Computed values

With LDA, we obtain for Ge4SSe2Te (space group P4/mmm) a calculated band gap of 0.00 eV.

With HISS, we obtain for Hf2NbIn (space group Cmcm) a calculated band gap of 0.00 eV.

With rev-vdW-DF2, we obtain for MoReTe4 (space group Pmmn) a density of states within about 0.4 eV of the Fermi level of 0.397 states/eV per atom.

Calculations on cubic CaSiO3 perovskite with PBEsol yield a calculated band gap of 3.86 eV.

Calculations on Mo2RuCo5 (space group Amm2) with r²SCAN (remark: doubtful: a missing or small moment may come from starting with too little spin, or none) yield an energy of formation of 0.12 eV/atom.

Calculations on VMo2Se6 (space group P-31m) with r²SCAN yield a calculated band gap of 0.00 eV.

With HSE06, we obtain for Hf2CSe MAX phase (+0.8% (0001) biaxial strain) a calculated band gap of 0.00 eV.

With HSE06, we obtain for RbKZnS (space group F-43m) a calculated smallest direct gap of 2.606 eV, a hole mass (harmonic mean over directions) of 0.680 m_e, a shear modulus (Hill average) of 8.15 GPa, a Young's modulus (Hill average) of 21.22 GPa, an elastic constant C11 of 27.81 GPa and an elastic constant C12 of 12.82 GPa.

With PBEsol, we obtain for TaRh2B4 (space group Immm) a volume of 9.4 Å³/atom.

Calculations on cubic perovskite SrFeO3 (space group Pm-3m) (+2% biaxial strain in the (001) plane, other dimensions held) with HSE06 yield a calculated band gap of 0.00 eV. In the lab, SrFeO3 (Pm-3m) shows a band gap of 0.0 eV (film, ellipsometry).

Calculations on CdGeSe (space group P3m1) with r2SCAN+rVV10 yield a volume of 22.5 Å³/atom.

With PBEsol, we obtain for CoCu5Pd3 (space group Imm2) (under an applied pressure of 20 GPa) a longest distance from Pd to its first shell of neighbours of 2.612 Å and a change in volume of -8.477 %.

With SG4, we obtain for BaAg2 (space group P6/mmm) a lowest optical phonon at the zone centre (negative if imaginary) of 69.91 cm⁻¹.

With mBEEF, we obtain for MoAlO2 (space group R-3m) (under an applied pressure of 8 GPa) a density of states within about 0.2 eV of the Fermi level of 0.240 states/eV per atom and a mean Fermi velocity of 6.932 10⁵ m/s.

With PET-OMat-S (machine-learned potential), we obtain for NiRu2Cu5 (space group Pmmm) a volume of 12.3 Å³/atom.

Calculations on USbTe (space group I4/mmm) with LDA yield a volume of 25.8 Å³/atom. When USbTe (P4/nmm) is measured, the volume is 28.15 Å³/atom (diffraction).

Calculations on Sc2MnZrO6 (space group R3) with r²SCAN (remark: doubtful) yield a hole mass (harmonic mean over directions) of 4.556 m_e.

With HSE06, we obtain for Ca2FeN2 (space group C2/m) (remark: not the ground state) a largest spin moment on one atom of 2.656 μB.

With HSE06, we obtain for RbK4CuAs2 (space group R-3m) (in the unit cell of RbK4CuSb2) a mean distance to the nearest neighbour of 3.146 Å and a mean distance from the As site to its first shell of neighbours of 2.369 Å.

Calculations on SrMgSSe (space group R3m) with B1WC yield a volume of 23.1 Å³/atom.

With r²SCAN, we obtain for NbVReMoB4 (space group Amm2) (+0.5% biaxial strain in the (100) plane) a lattice constant a of 12.22 Å, a lattice constant b of 3.168 Å, a lattice constant c of 8.445 Å, a density of 9.535 g/cm³, a mean distance to the nearest neighbour of 2.054 Å and a shortest distance from Re to its first shell of neighbours of 2.279 Å.

Calculations on Ga3Al3P4As2 (space group P3m1) with r²SCAN yield a hole mass (harmonic mean over directions) of 0.281 m_e, a shear modulus (Hill average) of 51.59 GPa, a Young's modulus (Hill average) of 128.4 GPa, an elastic constant C11 of 161.4 GPa and an elastic constant C12 of 49.40 GPa.

With r2SCAN+SOC, we obtain for ordered Mo2.5W0.5Ru2 (space group P4/mmm) a volume of 15.0 Å³/atom.

Calculations on Al2PAs (space group Pmn21) (+2.4% uniaxial strain along [010], other dimensions held) with PBEsol yield a mean electron mass of 0.32 m_e.